## monoclinic SiGe5Sb8 [#9]
r²SCAN+D3(BJ)-ATM results
volume per atom: 30.7 Å³ per atom

## monoclinic La3Bi6SbAs2 [#12], ε_biax = +1% in the (010) plane
HSE06 results
volume per atom: 29.2 Å³ per atom

## 4H-Ge [#194], uniaxial strain ∥ [11-20]: -1.6%
SG4 results
volume per atom: 22.4 Å³ per atom
experimental value: unstrained Ge (Fd-3m): volume = 22.63 Å³/atom (diffraction)

## Cu2ScGaSe4 [I-42m]
HSE06 results
volume per atom: 23.3 Å³ per atom

## rhombohedral Ta2W4Ti [#166]
HSE06 results
volume per atom: 16.4 Å³ per atom

## cubic Mg4Te3S [#215]
PBEsol results
volume per atom: 30.3 Å³ per atom

## PtRu [R-3m]
LDA results
volume per atom: 13.9 Å³ per atom

## tetragonal SrCuSi [#109]
r²SCAN+SOC results
volume per atom: 22.2 Å³ per atom

## Mg2Zn2SnGeO8 [C2/m]
HSE06 results
volume per atom: 10.9 Å³ per atom

## chalcopyrite CuAlS2
PBEsol results
volume per atom: 18.1 Å³ per atom
experimental value: volume = 18.57 Å³/atom (diffraction)

## rhombohedral Ca2Ag3Sn [#166]
PBEsol results
volume per atom: 22.1 Å³ per atom

## Ge3Si [R3m]
PBEsol results
volume per atom: 22.0 Å³ per atom

## AgSn4 [Ccce]
PBEsol results
volume per atom: 25.0 Å³ per atom

## SnSiGe2 [R3m], -1.5% biaxial strain in the (0001) plane
rev-vdW-DF2 results
volume per atom: 25.1 Å³ per atom

## trigonal Sn2Ge5Si [#156]
LDA results
volume per atom: 24.2 Å³ per atom

## monoclinic Zn5S3Te2 [#5], uniaxial strain ∥ [010]: -1.5%
LDA results
volume per atom: 21.7 Å³ per atom

## trigonal Ir3P3I5Cl [#157]
MACE-MPA-0+D3(BJ) (machine-learned potential) results
volume per atom: 25.2 Å³ per atom

## TiNiGe [Pnma], +0.75% biaxial strain in the (001) plane
PET-OMat-S+D3(BJ) (machine-learned potential) results
volume per atom: 13.6 Å³ per atom

## rhombohedral GaAl4PSb4 [#160], ε_biax = +1% in the (0001) plane
r²SCAN results
volume per atom: 27.9 Å³ per atom

## orthorhombic MgZnSnO4 [#74]
WC results
volume per atom: 11.7 Å³ per atom

## MgZn3Se2Te2 [P3m1], at 4 GPa
MS2 results
volume per atom: 24.7 Å³ per atom

## orthorhombic Mg3Ir2Cu [#65]
AM05 results
volume per atom: 14.7 Å³ per atom

## tetragonal LiZn2ScSe4 [#121]
r²SCAN results
volume per atom: 24.3 Å³ per atom

## hexagonal RuPd5 [#189], uniaxial strain ∥ [11-20]: +3%
PBEsol results
volume per atom: 14.5 Å³ per atom